PBEsol predicts that Bi2AsSeS in C2/m has an atomic volume of 25.9 Å³/atom.
vdW-DF-cx gives ordered Sc0.5In0.5N in R3m (uniaxial [0001] strain of -0.75%) an atomic volume of 15.1 Å³/atom.
LDA predicts that Al2Ga2Sb3As in P3m1 has an atomic volume of 26.7 Å³/atom.
r2SCAN predicts that cadmium zinc indium oxide (CdZnIn4O8) in R3m has an atomic volume of 13.3 Å³/atom.
PBEsol predicts that Sc2PdPtZn intermetallic in Cm has an atomic volume of 17.6 Å³/atom.
r2SCAN predicts that tantalum niobium titanium nitride (TaNb3TiN5) in P3m1 has an atomic volume of 10.6 Å³/atom.
PBEsol predicts that CsKSb2SSe3 in P1 has an atomic volume of 35.5 Å³/atom.
AM05 gives ZrGe5N8 in R-3m an atomic volume of 10.6 Å³/atom.
PBEsol gives palladium nickel indium antimonide (PdNi2InSb) in P3m1 an atomic volume of 16.1 Å³/atom.
OFR2 predicts that scandium indium aluminum nitride (ScInAl2N4) in P2/m (ε_biax = -1% in the (001) plane) has an atomic volume of 10.0 Å³/atom.
PBEsol gives NbPt intermetallic in Amm2 (uniaxial [001] strain of +0.5%) an atomic volume of 16.2 Å³/atom.
PET-OMAD-S+D3(BJ) (machine-learned potential) predicts that tungsten tetrachloride oxide (WOCl4) in P-1 has an atomic volume of 22.2 Å³/atom. Experimentally, WOCl4 (I4) has a volume of 23.94 Å³/atom (diffraction).
PET-OMat-S (machine-learned potential) gives β-strontium carbodiimide an atomic volume of 17.7 Å³/atom. Experiment gives it a volume of 17.12 Å³/atom (293 K, diffraction).
PET-MAD-S 1.6 (machine-learned potential) predicts that CdZn3Hg2S5Se in Cm has an atomic volume of 23.0 Å³/atom.
MACE-MPA-0 (machine-learned potential) gives tin phosphide (Sn3P4) in P-43m an atomic volume of 25.8 Å³/atom.
r²SCAN+SOC gives Li2ZnGeTe4 in I-4 an atomic volume of 30.0 Å³/atom.
optPBE-vdW predicts that HfMg intermetallic in P4/nmm has an atomic volume of 22.6 Å³/atom.
r2SCAN gives CaInGa2 in Cmcm an atomic volume of 22.3 Å³/atom.
LDA predicts that RuPb intermetallic in Pm-3m has an atomic volume of 17.3 Å³/atom.
PBEsol predicts that silver zinc gallium selenide (AgZn2GaSe4) in I-42m (uniaxial [110] strain of +1.2%) has an atomic volume of 23.4 Å³/atom.
PBEsol predicts that scandium indium aluminum nitride (Sc2InAlN4) in R3m has an atomic volume of 10.8 Å³/atom.
r2SCAN gives GaGeO3 in P-31m (uniaxial [11-20] strain of -3.6%) an atomic volume of 12.3 Å³/atom.
PET-OMAD-S (machine-learned potential) predicts that hexagonal close-packed elemental sodium has an atomic volume of 36.4 Å³/atom. In the lab, it shows a volume of 37.81 Å³/atom (5 K, diffraction).
r2SCAN gives calcium lead telluride (Ca2PbTe3) in P-3m1 an atomic volume of 33.5 Å³/atom.